Q: What does GW (G₀W₀@r2SCAN) give for ordered Cd0.5Zn0.5Se0.75Te0.25 (space group C2) ((001) in-plane biaxial strain of +0.5%)?
A: The calculated smallest direct gap is 1.683 eV.

Task: estimate the DFT-PBEsol result for Cs2RbTl3I6 (space group C2/m) ((001) in-plane biaxial strain of -3.6%).
Answer: volume 45.6 Å³/atom

Task: estimate the DFT-HSE06 result for InGa3N2As2 (space group P3m1).
Answer: density of states within about 0.2 eV of the Fermi level 0.048 states/eV per atom

In the lab, Ti3Cu4 (I4/mmm) shows an ordered moment of 0.17 μB (single crystal, for Ti, 5 K, single-crystal neutron diffraction).
Task: estimate the DFT (LDA) result for Ti3Cu4 (space group I4/mmm).
Answer: density of states within about 0.2 eV of the Fermi level 0.621 states/eV per atom and largest spin moment on one atom 0.059 μB

Q: What does WC give for ReCo3 (space group P63/mmc)?
A: The spin polarisation near the Fermi level is -1.16 % and the largest spin moment on one atom is 0.114 μB.

Task: estimate the SevenNet-0 (machine-learned potential) result for NdCuO3 (space group Pm-3m).
Answer: bulk modulus 190 GPa

Task: estimate the DFT-PBEsol result for NaCrSe2 (space group R-3m).
Answer: energy of formation -0.77 eV/atom

Task: estimate the MACE-MPA-0 (machine-learned potential) result for FeCoGa (space group P6_3/mmc) (remark: without LO-TO splitting).
Answer: top optical phonon 256 cm-1

Task: estimate the AM05 result for LaMnSb2 (space group P4/nmm).
Answer: net moment 0.00 μB/atom

Task: estimate the DFT-r2SCAN result for V6MoFe (space group P4/mmm).
Answer: volume 13.0 Å³/atom

Task: estimate the DFT-HSE06 result for ScAgSe2 (space group P-3m1) ((10-10) in-plane biaxial strain of +2.25%).
Answer: calculated smallest direct gap 2.325 eV, hole mass (harmonic mean over directions) 0.289 m_e, energy relative to the unstrained cell 6.180 meV/atom and mean in-plane stress, positive in tension 1.732 GPa

In experiments on unstrained TiPd (Pm-3m), the volume is 16.08 Å³/atom (diffraction).
Task: estimate the DFT-r2SCAN result for orthorhombic TiPd martensite (-1.2% [100] uniaxial strain).
Answer: volume 15.4 Å³/atom